Calculated properties

ordered Ga₁.₅Al₀.₅O₃ (R3), -2.4% axial strain in the [11̄00] direction / GGA-PBEsol / average volume per atom 9.3 Å³ per atom
Cu₆SeTe₅ (P3m1), at 1.5 gigapascals / GGA-PBE / average volume per atom 23.4 Å³ per atom
ordered ZnS₀.₈Te₀.₂ (R3m) / GGA-PBE / average volume per atom 22.0 Å³ per atom
ordered PbS₀.₇₅Se₀.₂₅ (Imm2) / rev-vdW-DF2 / average volume per atom 26.7 Å³ per atom
B₅AsSb₄ (R3m) / PET-OMAD-S (machine-learned potential) / average volume per atom 17.0 Å³ per atom
TaPt₂Si (Pmc2₁), +0.75% axial strain in the [001] direction / GGA-PBE / average volume per atom 16.0 Å³ per atom
VO₂(R), +1.2% axial strain in the [001] direction / GGA-PBEsol / average volume per atom 9.7 Å³ per atom; vs experiment: unstrained VO2 (P42/mnm): volume = 9.77 Å³/atom (diffraction)
AlNbWN₃ (P6̄) / GGA-PBE / average volume per atom 10.9 Å³ per atom